Simulation summary

With PBEsol, we obtain for LuCo3B2 (#191) a DOS near EF (about ±0.2 eV) of 0.514 states/eV per atom. Calculations on NbN (Fm-3m) with PBEsol yield a ρ of 8.504 g/cm^3, an average nearest-neighbour interatomic distance of 2.186 Å, a lattice parameter a of 4.371 Å and a mean bond length between the Nb site and its 6 nearest neighbours of 2.186 Å. Experiment gives it a density of 8.43 g/cm³ (B1 (NaCl)) and a = 4.4 Å (fcc). Calculations on ordered Mg0.5Zn0.5O (#156) (ordering with P3m1 symmetry, 17% of pairs unlike) with vdW-DF-C09 (remark: doubtful: it includes the strain energy of another functional's geometry) yield a formation energy of -2.31 eV atom⁻¹. Calculations on ordered Ta1.5Nb1.5CS2 (#164) with PBEsol yield a DOS near EF (about ±0.4 eV) of 0.664 states/eV per atom. With PBE, we obtain for MnFePt2 (#47) (remark: not the ground state) a V/N of 14.5 Å3/atom. Calculations on SiC (#156) (biaxially strained by -2.4% in the (10-10) plane) with PBEsol yield a V/N of 9.9 Å3/atom. In the lab, unstrained SiC (R3m) shows a volume of 10.36 Å³/atom (diffraction). With revTPSS, we obtain for LaB12Si (#123) (remark: doubtful: it includes the strain energy of another functional's geometry) a formation energy of -0.05 eV atom⁻¹. With PBE0, we obtain for Ba3SnTi2O9 (#65) a calculated minimum direct band gap of 4.595 eV. With PBE+U, we obtain for K4MgFe3F12 (#65) a formation energy of -3.00 eV atom⁻¹. Calculations on cotunnite-type CaF2 with HSE06@PBE yield a calculated band gap Eg of 9.62 eV. Experimentally, CaF2 (Fm-3m) has a band gap of 12.0 eV. With PBE, we obtain for V3GeTe5Se (#42) (strained +3% in shear between [010] and [001]) an average electron effective mass of 0.50 m₀. Calculations on ordered ScTa0.5Nb0.5O4 (#82) (biaxially strained by -3% in the (001) plane) with r2SCAN yield a V/N of 10.5 Å3/atom. With LDA, we obtain for MgCd2SSe2 (#44) (biaxially strained by -1.2% in the (001) plane) a strain energy of 1.077 meV atom⁻¹ and an avg. in-plane stress (+ = tension) of -0.585 GPa. Calculations on CsBiO2 (#15) (same cell size and shape as RbBiO2) with r2SCAN yield a calculated band gap Eg of 2.51 eV. With MACE-MPA-0 (machine-learned potential), we obtain for InBi (#71) ([100] axis strained uniaxially by -1%) a V/N of 30.5 Å3/atom. When unstrained InBi (P4/nmm) is measured, the volume is 29.88 Å³/atom (diffraction). With r2SCAN, we obtain for Ga2BSb3 (#156) (pressurized to 1.5 GPa) a V/N of 24.7 Å3/atom. Calculations on Ba2SrTi3O9 (#8) (biaxially strained by +0.75% in the (001) plane) with rigid-ion Morse (force field) (remark: doubtful) yield a strain energy of 0.953 meV atom⁻¹ and an avg. in-plane stress (+ = tension) of 1.605 GPa. Calculations on ordered Hf0.25Zr0.75Se2 (#215) with LDA yield a V/N of 23.0 Å3/atom. Calculations on ScCd2VO6 (#123) with PBEsol yield a formation energy of -1.87 eV atom⁻¹. Calculations on MoRu3 (#156) ([0001] axis strained uniaxially by +2%) with PBE yield a DOS near EF (about ±0.4 eV) of 0.956 states/eV per atom, a strain energy of 8.275 meV atom⁻¹ and a σ (uniaxial, tension positive) of 9.352 GPa. Calculations on Ti4Fe2CN (#164) with SevenNet-0 (machine-learned potential) yield a lowest Γ-point phonon frequency excluding acoustic modes (imaginary reported as negative) of 73.14 cm-1. With revPBE, we obtain for CoNiSi4 (R-3m) (+1% biaxial strain in the (10-10) plane, other dimensions held) a DOS near EF (about ±0.2 eV) of 0.188 states/eV per atom. With MACE-MPA-0 (machine-learned potential), we obtain for FeCo3PtNi3 (#25) ([010] axis strained uniaxially by +2.4%) a strain energy of 6.491 meV atom⁻¹ and a σ (uniaxial, tension positive) of 7.239 GPa. With MACE-MPA-0 (machine-learned potential), we obtain for Fe3CoNi8 (#47) (biaxially strained by -1.2% in the (001) plane) a strain energy of 2.959 meV atom⁻¹ and an avg. in-plane stress (+ = tension) of -3.652 GPa. Calculations on CaFeF4 (#140) (biaxially strained by -1.2% in the (001) plane) with PBEsol yield a lattice strain Δd/d0 of the (001) planes of 0.724 %. Calculations on 3C-GeC with r2SCAN yield an empirical-model Hv of 24.08 GPa, a polycrystalline shear wave velocity of 5.205 km s⁻¹ and an elastic-constant Debye temperature TD of 746.0 K. Calculations on Mn2PdZn (#123) (biaxially strained by +1.2% in the (001) plane) with PBE (remark: not the ground state) yield a lattice strain Δd/d0 of the (001) planes of -1.669 %. Calculations on LuVHg (#42) (biaxially strained by -1% in the (010) plane) with MACE-MPA-0 (machine-learned potential) yield a V/N of 20.7 Å3/atom. With PBEsol, we obtain for Mg5HgSTe2Se3 (Cm) (+1.2% biaxial strain in the (100) plane) a V/N of 28.4 Å3/atom. With PBE, we obtain for Sr2ScNbO6 (#123) (remark: doubtful: it includes the strain energy of another functional's geometry) a formation energy of -3.07 eV atom⁻¹. With WC, we obtain for Co10NiAg (P3m1) a calculated band gap Eg of 0.00 eV. Calculations on ordered Zr1.5Ti0.5O3Se (#6) (pressurized to 3 GPa) with LDA yield a calculated band gap Eg of 0.76 eV.